Calculated properties

According to DFT (LDA), In2CaSiO6 (Cc) (-3.6% (001) biaxial strain, out-of-plane dimension fixed) has a theoretical VBM–CBM gap of 2.44 eV.
At the HSE06+D3(BJ) level, CTe2 (P42/mnm) (pressure: 1.5 GPa) shows a theoretical VBM–CBM gap of 0.60 eV.
At the DFT (r2SCAN) level, MoCs2I3Br3 (P-3m1) (ε_biax = -1% in the (0001) plane) shows a theoretical VBM–CBM gap of 0.00 eV.
According to DFT-PBEsol, Sn13C (Imm2) has a theoretical VBM–CBM gap of 0.00 eV.
According to rev-vdW-DF2, W4S4Te3Se (Cm) (remark: doubtful: the gap is so narrow that the bands may be crossed or inverted) has a theoretical VBM–CBM gap of 0.11 eV.
At the HSE03 level, Zr2Te (P63/mmc) shows a theoretical VBM–CBM gap of 0.00 eV.
According to r2SCAN+D3(BJ), BiSH (P3m1) (with the lattice vectors of BiSF) has a theoretical VBM–CBM gap of 0.83 eV.
At the hybrid DFT (HSE06) level, ScSeS (P-1) shows a theoretical VBM–CBM gap of 2.00 eV.
At the HSE06+D3(BJ) level, Mo2SSeTe2 (R3m) shows a theoretical VBM–CBM gap of 0.87 eV.
According to hybrid DFT (HSE06), Ga7P2AsSb4 (R3m) has a theoretical VBM–CBM gap of 0.00 eV.
According to hybrid DFT (HSE06), YLuN2 (P-3m1) (+2.4% biaxial strain in the (0001) plane) has a theoretical VBM–CBM gap of 0.98 eV.
According to GFN1-xTB (tight binding), Si5Ge6C (Pm) (pressure: 3 GPa) has a theoretical VBM–CBM gap of 0.00 eV.
According to DSH, chloranil (C6Cl4O2) (ε_biax = +0.75% in the (001) plane) has a theoretical VBM–CBM gap of 4.40 eV.
At the optB88-vdW level, HgZn2SSe2 (Cmc21) shows a theoretical VBM–CBM gap of 0.58 eV.
At the optPBE-vdW level, Ca2CrO4 (I4/mmm) shows a theoretical VBM–CBM gap of 0.00 eV.
According to hybrid DFT (HSE06), Mg2PN3 (Cmc21) has a theoretical VBM–CBM gap of 5.13 eV. In the lab, Mg2PN3 (Cmc21) shows a band gap of 5.0 eV (powder, diffuse reflectance).